Computed values

crystal & space group & system & theory & remark & result & experiment \\
\hline
Mg3ZnTe4 & P-43m, #215 & - & DD-RSH-CAM & - & calculated VBM–CBM gap 3.20 eV & - \\
CoGaGe & F-43m & - & rSCAN & - & D(E) averaged from about 0.2 eV below to about 0.2 eV above E_F 0.614 states/eV per atom; Fermi-surface average of v_F 6.206 10⁵ m/s & - \\
MgCd2S2Se & P1, #1 & - & r2SCAN & - & V/N 20.4 Å³ per atom & - \\
HfSi4C3Ge2 & Cm, #8 & - & LDA & doubtful: it includes the strain energy of another functional's geometry & formation energy 0.17 eV atom⁻¹ & - \\
SrCa2SSe2 & Immm, #71 & -1.2% biaxial strain in the (001) plane & PBEsol & - & lowest zone-centre optic mode frequency (negative when imaginary) 109.9 1/cm; average high-frequency dielectric constant 5.560; directionally averaged long-wavelength refractive index 2.358 & - \\
RuRh2Al4 & Cmmm, #65 & - & PET-OMat-S (machine-learned potential) & - & formation energy -0.78 eV atom⁻¹ & - \\
SrPt3Cu2 & P6/mmm, #191 & - & PET-OMat-S (machine-learned potential) & - & lowest zone-centre optic mode frequency (negative when imaginary) 69.25 1/cm & - \\
Ti4InGeN2 & P-6m2, #187 & - & PBEsol & - & D(E) averaged from about 0.2 eV below to about 0.2 eV above E_F 0.528 states/eV per atom; arithmetic mean of the Voigt and Reuss shear moduli 91.20 GPa; modulus of elasticity (Hill average) 231.2 GPa; elastic stiffness coefficient c11 263.1 GPa; elastic stiffness coefficient c12 101.2 GPa; elastic stiffness coefficient c13 122.8 GPa & - \\
Sc4AsP2Bi & P2/m, #10 & - & PET-MAD-S 1.6 (machine-learned potential) & - & bulk elastic modulus 83 GPa & - \\
TaNbN & P4/nmm, #129 & - & HISS+SOC & - & V/N 12.9 Å³ per atom & - \\
Cd2Hg3Zn3S8 & P3m1, #156 & - & optPBE-vdW & doubtful: the gap is so narrow that the bands may be inverted & m_e* 0.06 m_e & - \\
Cu5Al & Cmmm, #65 & - & PBEsol & without LO-TO splitting & highest-frequency Γ mode without LO–TO splitting 302 1/cm & - \\
rhombohedral BTO & - & at 10 GPa & LDA & - & V/N 11.7 Å³ per atom & BaTiO3 (R3m) at ambient pressure: volume 12.85 Å³/atom (diffraction) \\
YFe2Ga2C & P4/mmm, #123 & -1.5% biaxial strain in the (001) plane & SOGGA & - & V/N 12.9 Å³ per atom & - \\
BaSr7Si16 & Pm, #6 & - & LDA & doubtful: it includes the strain energy of another functional's geometry & enthalpy of mixing ΔH_mix from the Pnma end members BaSi2 and SrSi2 11.41 meV per atom & - \\
In3Au3AlAs7 & R3m & on the lattice of In3Ga3AlAs7 & PBEsol & - & average nearest-neighbour interatomic distance 2.514 angstrom; mean Au-site bond distance (CN = 4) 2.488 angstrom & - \\
NiCu4 & I4/m, #87 & - & SCAN & - & D(E) averaged from about 0.4 eV below to about 0.4 eV above E_F 0.475 states/eV per atom & - \\
L12 TiIr3 & - & - & HSE12s & - & calculated VBM–CBM gap 0.00 eV & - \\
Pt2Si & I4/mmm & - & r2SCAN & - & formation energy -0.45 eV atom⁻¹ & formation enthalpy -190 kJ/mol (298.15 K, calorimetry) \\
BeCd3Te3Se & R3m, #160 & - & PET-OMAD-S (machine-learned potential) & - & formation energy -0.40 eV atom⁻¹ & - \\
NOClF4 & I4cm & - & rVV10 & without LO-TO splitting & highest-frequency Γ mode without LO–TO splitting 2139 1/cm & - \\
Rb2SCl4IBr & I4mm, #107 & - & r2SCAN & - & lowest zone-centre optic mode frequency (negative when imaginary) 18.32 1/cm & - \\
Li2MgZnN2 & R3m, #160 & - & PET-MAD-S 1.6+D3(BJ) (machine-learned potential) & without LO-TO splitting & highest-frequency Γ mode without LO–TO splitting 588 1/cm & - \\
CdSnSe & P3m1 & - & PBEsol & - & elastic stiffness coefficient c13 43.77 GPa; elastic stiffness coefficient c33 77.62 GPa; elastic stiffness coefficient c44 29.40 GPa; ν (Hill average) 0.326; longitudinal wave velocity of the polycrystalline aggregate 3.275 km s⁻¹; polycrystalline transverse sound velocity 1.665 km s⁻¹ & - \\
B5N2As3 & Imm2 & - & r2SCAN & doubtful: the gap is so narrow that the bands may be inverted & directionally averaged hole effective mass (harmonic mean) 0.257 m_e & - \\
VSSe & P63mc, #186 & - & r2SCAN+D3(BJ) & - & V/N 19.0 Å³ per atom & - \\
Hf3TaN & Pm-3m, #221 & - & SevenNet-0 (machine-learned potential) & - & formation energy -0.69 eV atom⁻¹ & - \\
ZnBAlS4 & I-4, #82 & - & r2SCAN & - & formation energy -0.91 eV atom⁻¹ & - \\
Sr2ScSbO6 & Fm-3m, #225 & - & vdW-DF3-opt1 & - & V/N 13.1 Å³ per atom & - \\
Fr4Na4Te3Se & I4mm, #107 & +3% uniaxial strain along [110] & r2SCAN & - & energy relative to the unstrained structure 2.452 meV per atom; applied uniaxial stress (σ > 0 for tension) 0.659 GPa & - \\
ScTl2InCl6 & R3, #146 & - & PBEsol & - & calculated minimum vertical band gap 2.661 eV & - \\
Sn3Ge2SiN8 & R3m, #160 & at 1.5 GPa & r2SCAN & - & lowest zone-centre optic mode frequency (negative when imaginary) 95.86 1/cm; direction-averaged lattice contribution to the thermal conductivity at 300 K 20.82 W/mK; lattice thermal conductivity perpendicular to the c axis at 300 K 19.31 W/mK; c-axis phonon thermal conductivity κ_ph at T = 300 K 23.84 W/mK; lattice thermal conductivity (κ_xx + κ_yy + κ_zz)/3 at 300 K with one isotope per element 21.64 W/mK & - \\